Calculated properties

| Formula | Space group | Functional | Cell volume per atom [Å³ per atom] | measured |
|---|---|---|---|---|
| cubic AlIrFeV | F-43m, No. 216 | r2SCAN | 13.0 | - |
| Ca2Cu4SnSb3 | P-4m2 | r2SCAN | 21.2 | - |
| Cs3TlCe2S6 | C2/m | r2SCAN+rVV10 | 31.3 | - |
| orthorhombic C₁₂H₁₆N₆Zn | Fddd, No. 70 | r2SCAN+rVV10 | 9.1 | - |
| monoclinic Mg₂YLa₃ | P2/m, No. 10 | r2SCAN | 33.3 | - |
| tetragonal Pd₉SrAs₂ | I4₁/amd, No. 141 | r2SCAN | 16.9 | - |
| orthorhombic C₅H₅BrClN | Pca2₁, No. 29 | r2SCAN+rVV10 | 12.2 | volume 12.89 Å³/atom (297 K, diffraction) |
| rhombohedral Sn₂KP₂ | R-3m, No. 166 | r2SCAN+rVV10 | 26.0 | - |
| trigonal Pu₂LaBa₃O₉ | P3m1, No. 156 | r2SCAN+U | 17.8 | - |
| orthorhombic Pb₅Sc₆ | Ibam, No. 72 | r2SCAN | 24.6 | - |
| L12 TiIr3 | Pm-3m | r2SCAN | 14.3 | volume 14.36 Å³/atom (diffraction) |
| orthorhombic Ti₂Cr₃O₁₂ | Pbcn, No. 60 | r2SCAN+U | 14.9 | - |
| monoclinic MnZn₂SbO₆ | P2₁/m, No. 11 | r2SCAN+U | 10.4 | - |
| tetragonal Cr₂LaRbO₈ | P4/nnc, No. 126 | r2SCAN | 15.6 | - |
| tetragonal Mn₅CrV₂B₂ | P4/mbm, No. 127 | r2SCAN | 11.0 | - |
| Sc6AsP2S3 | C2/m | r2SCAN | 18.6 | - |